First-principles data

r2SCAN run on Cr2PtAu5 in I4/mmm, tetragonal finished: lowest optical phonon frequency at Γ (imaginary shown as negative) = 62.28 1/cm
PBEsol run on InGa3As3N in Pm, monoclinic, +3.6% axial strain in the [001] direction finished: lowest optical phonon frequency at Γ (imaginary shown as negative) = 52.27 1/cm
PBEsol run on TaSi3CGe3 in R3m, rhombohedral finished: lowest optical phonon frequency at Γ (imaginary shown as negative) = 44.48 1/cm
PBEsol run on Sc2Ni2Zn in Immm, orthorhombic finished: lowest optical phonon frequency at Γ (imaginary shown as negative) = 120.7 1/cm, electron-phonon coupling constant λ = 0.291, 300 K electron mean free path = 6.410 nm
LDA run on B3AlSb3As in Amm2, at 1.5 GPa finished: lowest optical phonon frequency at Γ (imaginary shown as negative) = 76.69 1/cm
r2SCAN run on ordered CsNa1.5Li0.5As0.5P0.5 in Pm, monoclinic finished: lowest optical phonon frequency at Γ (imaginary shown as negative) = 35.87 1/cm
r2SCAN run on TaNbRh2Pt2Zn2 in C222 finished: lowest optical phonon frequency at Γ (imaginary shown as negative) = 81.14 1/cm
LDA run on PbSnSSe in Cm, monoclinic finished: lowest optical phonon frequency at Γ (imaginary shown as negative) = 36.86 1/cm
HSE06 run on NaSrAlF6 in P312, trigonal finished: lowest optical phonon frequency at Γ (imaginary shown as negative) = 61.22 1/cm
r2SCAN run on Zr6Cr3Ir2Pt in Cmmm finished: lowest optical phonon frequency at Γ (imaginary shown as negative) = 60.42 1/cm
r2SCAN run on ordered Ti0.5Zr0.5SnP in P4mm, tetragonal finished: lowest optical phonon frequency at Γ (imaginary shown as negative) = -57.26 1/cm
r2SCAN+D3(BJ) run on α-quartz germanium dioxide, biaxially strained by +3% in the (0001) plane finished: lowest optical phonon frequency at Γ (imaginary shown as negative) = 112.7 1/cm, average high-frequency dielectric constant = 2.904, direction-averaged n(0) = 1.704, optical birefringence (extraordinary minus ordinary) = 0.012 [measured: unstrained GeO2 (P42/mnm): electronic permittivity 4.1 (in the basal plane); unstrained GeO2 (hexagonal, P3121): size of the birefringence 0.04; unstrained GeO2 (quartz, P3121): refractive index 1.735]
r2SCAN+rVV10 run on CdI2-type germanium diiodide in P-3m1, trigonal, biaxially strained by +0.75% in the (0001) plane finished: lowest optical phonon frequency at Γ (imaginary shown as negative) = 54.98 1/cm
r2SCAN run on W2InGaO8 in Imm2 finished: lowest optical phonon frequency at Γ (imaginary shown as negative) = 88.94 1/cm
PBEsol run on Ti6Nb2VZn3 in Cmmm, +1.2% biaxial strain in the (001) plane finished: lowest optical phonon frequency at Γ (imaginary shown as negative) = 54.42 1/cm
r2SCAN run on Ca2CuNiIn4 in Amm2, orthorhombic finished: lowest optical phonon frequency at Γ (imaginary shown as negative) = 73.91 1/cm
PBEsol run on RbF2 in I4/mmm, tetragonal, +3% axial strain in the [100] direction finished: lowest optical phonon frequency at Γ (imaginary shown as negative) = 83.82 1/cm
PBE0-1/3 run on CuInSnTe3Se in P1 finished: lowest optical phonon frequency at Γ (imaginary shown as negative) = 53.15 1/cm
PBEsol run on Ba2AgAu in P3m1, trigonal finished: lowest optical phonon frequency at Γ (imaginary shown as negative) = 31.05 1/cm
PBEsol run on Ca2ZnNi2 in Immm, +1.6% biaxial strain in the (100) plane, other dimensions held finished: lowest optical phonon frequency at Γ (imaginary shown as negative) = 107.7 1/cm
r2SCAN run on PdPt3Ag in C2/c finished: lowest optical phonon frequency at Γ (imaginary shown as negative) = 63.27 1/cm
HSE06 run on ordered Cd0.2Hg0.2Zn0.6S0.6Te0.4 in Cm, monoclinic finished: lowest optical phonon frequency at Γ (imaginary shown as negative) = 30.01 1/cm
PBEsol run on Ag2HgSnS2Se2 in Fmm2, orthorhombic, biaxially strained by +2.4% in the (001) plane finished: lowest optical phonon frequency at Γ (imaginary shown as negative) = 19.95 1/cm
PBEsol run on ordered In0.75Al0.25P0.5As0.5 in Amm2, orthorhombic, +0.5% axial strain in the [001] direction finished: lowest optical phonon frequency at Γ (imaginary shown as negative) = 43.41 1/cm